We ran PET-MAD-S 1.6 (machine-learned potential) on Na₂Hf₃Cl₈ (#160) and found that its modulus of rigidity (Hill average) is 17.67 GPa, its Hill-averaged Young's modulus is 45.47 GPa, its elastic constant C11 is 79.44 GPa, its elastic constant C12 is 24.52 GPa, its elastic constant C13 is 16.87 GPa and its elastic constant C33 is 52.54 GPa.
When Cd2ZnS3 (P3m1) (on the lattice of Cd2ZnSe3) is calculated with PET-OMAD-S (machine-learned potential), the modulus of rigidity (Hill average) is 21.91 GPa, the Hill-averaged Young's modulus is 54.03 GPa, the elastic constant C11 is 64.31 GPa, the elastic constant C12 is 20.02 GPa, the elastic constant C13 is 14.32 GPa and the elastic constant C33 is 78.23 GPa.
As measured, Ta (Im-3m) has a shear modulus of 70 GPa, a Young's modulus of 185.7 GPa (isotropic), a C11 of 262 GPa (single crystal, 298 K), a C12 of 157.4 GPa (single crystal, 300 K, adiabatic) and a C44 of 82.47 GPa (single crystal, 298 K, ultrasonic pulse superposition). When Ta (Im-3m) is calculated with SevenNet-l3i5 (machine-learned potential), the modulus of rigidity (Hill average) is 21.31 GPa, the Hill-averaged Young's modulus is 61.71 GPa, the elastic constant C11 is 235.1 GPa, the elastic constant C12 is 177.6 GPa and the elastic constant C44 is 17.43 GPa.
When ordered Zr₀.₅Ti₀.₅C (#59) is calculated with PET-OMAD-S (machine-learned potential) (remark: doubtful: it relaxed to a cell whose proportions differ from the given one's by over 8%), the modulus of rigidity (Hill average) is 146.0 GPa and the Hill-averaged Young's modulus is 358.5 GPa.
We ran DFT (PBEsol) on ordered Cs₀.₈K₀.₂F (#12) and found that its modulus of rigidity (Hill average) is 13.70 GPa, its Hill-averaged Young's modulus is 36.10 GPa, its νH is 0.318, its longitudinal wave velocity of the polycrystalline aggregate is 3.327 km s⁻¹ and its transverse elastic wave velocity in the polycrystal is 1.719 km s⁻¹.
We ran MACE-MPA-0 (machine-learned potential) on ordered Mg₀.₅Cd₀.₅MnO₂ (#6) and found that its modulus of rigidity (Hill average) is 25.02 GPa, its Hill-averaged Young's modulus is 68.97 GPa, its νH is 0.378, its longitudinal wave velocity of the polycrystalline aggregate is 5.327 km s⁻¹, its transverse elastic wave velocity in the polycrystal is 2.358 km s⁻¹ and its θD from elastic constants is 326.2 K.
We ran PET-MAD-S 1.6+D3(BJ) (machine-learned potential) on ordered ZnS₀.₅Te₀.₅ (#156) and found that its modulus of rigidity (Hill average) is 27.94 GPa, its Hill-averaged Young's modulus is 72.68 GPa, its elastic constant C11 is 98.81 GPa, its elastic constant C12 is 42.73 GPa, its elastic constant C13 is 35.98 GPa and its elastic constant C33 is 121.1 GPa.
As measured, InP (F-43m) has a Young's modulus of 95 GPa (polycrystal), a Poisson's ratio of 0.292 (isotropic average of measured elastic constants), a microindentation hardness of 4.1 GPa and a longitudinal speed of sound of 5.13 km/s. As measured, InP (zincblende, F-43m) has a shear modulus of 36.5 GPa (isotropic polycrystal average). We ran PET-OMAD-S (machine-learned potential) on wurtzite InP (P63mc) and found that its modulus of rigidity (Hill average) is 29.91 GPa, its Hill-averaged Young's modulus is 77.56 GPa, its ΔE relative to the ZB phase is 3.19 meV/atom, its νH is 0.297, its empirically predicted hardness HV is 4.516 GPa and its longitudinal wave velocity of the polycrystalline aggregate is 4.661 km s⁻¹.
When InScAl₂Se₆ (#8) is calculated with MACE-MPA-0+D3(BJ) (machine-learned potential), the modulus of rigidity (Hill average) is 21.43 GPa, the Hill-averaged Young's modulus is 56.39 GPa, the νH is 0.316, the longitudinal wave velocity of the polycrystalline aggregate is 4.062 km s⁻¹, the transverse elastic wave velocity in the polycrystal is 2.108 km s⁻¹ and the θD from elastic constants is 244.6 K.
When Co2Ni2Ru (R-3m) is calculated with PET-OMat-S (machine-learned potential) (remark: not the ground state), the modulus of rigidity (Hill average) is 105.7 GPa, the Hill-averaged Young's modulus is 268.0 GPa, the elastic constant C11 is 371.9 GPa, the elastic constant C12 is 134.6 GPa, the elastic constant C13 is 89.28 GPa and the elastic constant C33 is 362.9 GPa.
When PdNi₂ (#139) is calculated with PET-OMat-S (machine-learned potential), the modulus of rigidity (Hill average) is 72.43 GPa, the Hill-averaged Young's modulus is 192.5 GPa, the elastic constant C11 is 289.0 GPa, the elastic constant C12 is 116.4 GPa, the elastic constant C13 is 162.6 GPa and the elastic constant C33 is 223.5 GPa.
We ran MACE-MPA-0 (machine-learned potential) on VMoN₂ (#25) and found that its modulus of rigidity (Hill average) is 146.7 GPa, its Hill-averaged Young's modulus is 384.6 GPa, its νH is 0.311, its longitudinal wave velocity of the polycrystalline aggregate is 8.308 km s⁻¹, its transverse elastic wave velocity in the polycrystal is 4.355 km s⁻¹ and its θD from elastic constants is 687.5 K.
We ran SevenNet-0 (machine-learned potential) on K₄TeO₅ (#2) and found that its modulus of rigidity (Hill average) is 18.42 GPa, its Hill-averaged Young's modulus is 46.79 GPa, its νH is 0.270, its longitudinal wave velocity of the polycrystalline aggregate is 4.141 km s⁻¹, its transverse elastic wave velocity in the polycrystal is 2.323 km s⁻¹ and its θD from elastic constants is 295.3 K.
We ran PET-MAD-S 1.6 (machine-learned potential) on Sn₆GePb₉ (#160) and found that its modulus of rigidity (Hill average) is 14.16 GPa, its Hill-averaged Young's modulus is 37.59 GPa, its elastic constant C11 is 58.88 GPa, its elastic constant C12 is 27.52 GPa, its elastic constant C13 is 23.17 GPa and its elastic constant C33 is 61.42 GPa.
We ran PET-OMat-S (machine-learned potential) on SnC (#186) and found that its modulus of rigidity (Hill average) is 89.21 GPa, its Hill-averaged Young's modulus is 214.3 GPa, its elastic constant C11 is 245.3 GPa, its elastic constant C12 is 67.72 GPa, its elastic constant C13 is 44.27 GPa and its elastic constant C33 is 272.9 GPa.
We ran PET-MAD-S 1.6 (machine-learned potential) on In₂GaP₂As (#164) and found that its modulus of rigidity (Hill average) is 17.39 GPa, its Hill-averaged Young's modulus is 48.47 GPa, its elastic constant C11 is 93.25 GPa, its elastic constant C12 is 84.12 GPa, its elastic constant C13 is 51.48 GPa and its elastic constant C33 is 121.6 GPa.
Measurements on SrCuSb (P63/mmc) find a shear modulus of 35 GPa (polycrystal, 99% dense, 295 K, sing-around ultrasonics) and a Young's modulus of 85 GPa (polycrystal, 99% dense, 295 K, sing-around ultrasonics). When SrCuSb (F-43m) is calculated with DFT (PBE), the modulus of rigidity (Hill average) is 11.57 GPa, the Hill-averaged Young's modulus is 32.03 GPa, the elastic constant C11 is 97.64 GPa, the elastic constant C12 is 20.08 GPa, the elastic constant C44 is 3.52 GPa and the νH is 0.384.
When In₂GaP₃ (#156) (same cell size and shape as In₂GaAs₃) is calculated with DFT (PBEsol), the modulus of rigidity (Hill average) is 33.16 GPa, the Hill-averaged Young's modulus is 77.92 GPa, the elastic constant C11 is 87.14 GPa, the elastic constant C12 is 18.68 GPa, the elastic constant C13 is 12.67 GPa and the elastic constant C33 is 97.51 GPa.
When Ge3STe2 (I4/mmm) is calculated with MACE-MPA-0 (machine-learned potential), the modulus of rigidity (Hill average) is 29.94 GPa, the Hill-averaged Young's modulus is 75.55 GPa, the elastic constant C11 is 93.69 GPa, the elastic constant C12 is 56.54 GPa, the elastic constant C13 is 12.88 GPa and the elastic constant C33 is 123.7 GPa.
We ran PET-OMAD-S (machine-learned potential) on Na3As-type Na₃Sb and found that its modulus of rigidity (Hill average) is 12.77 GPa, its Hill-averaged Young's modulus is 31.44 GPa, its elastic constant C11 is 41.81 GPa, its elastic constant C12 is 13.85 GPa, its elastic constant C13 is 4.66 GPa and its elastic constant C33 is 45.71 GPa.
We ran PET-MAD-S 1.6 (machine-learned potential) on ordered Mg₀.₂Cd₀.₈Se₀.₄Te₀.₆ (#119) and found that its modulus of rigidity (Hill average) is 13.77 GPa, its Hill-averaged Young's modulus is 37.17 GPa, its elastic constant C11 is 63.01 GPa, its elastic constant C12 is 25.07 GPa, its elastic constant C13 is 36.16 GPa and its elastic constant C33 is 49.79 GPa.
When Ti₃Sn (#221) is calculated with PET-OMat-S (machine-learned potential), the modulus of rigidity (Hill average) is 26.39 GPa, the Hill-averaged Young's modulus is 72.44 GPa, the elastic constant C11 is 102.0 GPa, the elastic constant C12 is 91.15 GPa, the elastic constant C44 is 64.37 GPa and the νH is 0.373.
When WNb₃ (#51) is calculated with PET-OMAD-S (machine-learned potential), the modulus of rigidity (Hill average) is 40.77 GPa and the Hill-averaged Young's modulus is 113.5 GPa.
We ran SevenNet-l3i5 (machine-learned potential) on PbCdSiTe₄ (#160) and found that its modulus of rigidity (Hill average) is 10.26 GPa, its Hill-averaged Young's modulus is 28.09 GPa, its elastic constant C11 is 53.62 GPa, its elastic constant C12 is 25.40 GPa, its elastic constant C13 is 28.07 GPa and its elastic constant C33 is 52.50 GPa.
When SrWO3 (Pm-3m) (on the lattice of BaWO3) is calculated with PET-OMAD-S (machine-learned potential), the modulus of rigidity (Hill average) is 54.77 GPa, the Hill-averaged Young's modulus is 148.3 GPa, the elastic constant C11 is 307.3 GPa, the elastic constant C12 is 99.36 GPa, the elastic constant C44 is 34.59 GPa and the νH is 0.353.
We ran PET-OMAD-S (machine-learned potential) on rock-salt GeC (Fm-3m) and found that its modulus of rigidity (Hill average) is 142.1 GPa, its Hill-averaged Young's modulus is 336.3 GPa, its elastic constant C11 is 315.1 GPa, its elastic constant C12 is 107.8 GPa, its elastic constant C44 is 175.6 GPa and its νH is 0.183.
When Ni₅In₄Sn (#8) is calculated with PET-OMat-S (machine-learned potential), the modulus of rigidity (Hill average) is 25.77 GPa, the Hill-averaged Young's modulus is 70.29 GPa, the νH is 0.363, the longitudinal wave velocity of the polycrystalline aggregate is 3.757 km s⁻¹, the transverse elastic wave velocity in the polycrystal is 1.740 km s⁻¹ and the θD from elastic constants is 226.9 K.
We ran DFT (PBE) on ordered Sn₀.₂₅Si₀.₂₅Ge₀.₅ (#115) and found that its modulus of rigidity (Hill average) is 39.03 GPa, its Hill-averaged Young's modulus is 94.93 GPa, its elastic constant C11 is 111.7 GPa, its elastic constant C12 is 20.66 GPa, its elastic constant C13 is 35.31 GPa and its elastic constant C33 is 95.59 GPa.
We ran PET-OMAD-S (machine-learned potential) on In₂Ga₃ScN₆ (#156) and found that its modulus of rigidity (Hill average) is 65.44 GPa, its Hill-averaged Young's modulus is 171.7 GPa, its elastic constant C11 is 245.3 GPa, its elastic constant C12 is 109.9 GPa, its elastic constant C13 is 96.21 GPa and its elastic constant C33 is 276.2 GPa.
When LuVHg (#42) is calculated with DFT (PBEsol), the modulus of rigidity (Hill average) is 33.63 GPa, the Hill-averaged Young's modulus is 89.10 GPa, the maximum spin magnetic moment on a single atom is 2.485 μB, the νH is 0.325, the longitudinal wave velocity of the polycrystalline aggregate is 3.333 km s⁻¹ and the transverse elastic wave velocity in the polycrystal is 1.698 km s⁻¹.
When ZnAl2SnO6 (P-3m1) is calculated with MACE-MPA-0+D3(BJ) (machine-learned potential), the modulus of rigidity (Hill average) is 62.42 GPa, the Hill-averaged Young's modulus is 161.3 GPa, the elastic constant C11 is 282.9 GPa, the elastic constant C12 is 125.8 GPa, the elastic constant C13 is 77.26 GPa and the elastic constant C33 is 137.8 GPa.
When RbNaBi2O4 (C2) is calculated with SevenNet-0+D3(BJ) (machine-learned potential) (remark: doubtful: it relaxed to a cell whose proportions differ from the given one's by over 8%), the modulus of rigidity (Hill average) is 15.21 GPa, the Hill-averaged Young's modulus is 38.70 GPa, the νH is 0.273, the longitudinal wave velocity of the polycrystalline aggregate is 2.754 km s⁻¹, the transverse elastic wave velocity in the polycrystal is 1.540 km s⁻¹ and the θD from elastic constants is 190.9 K.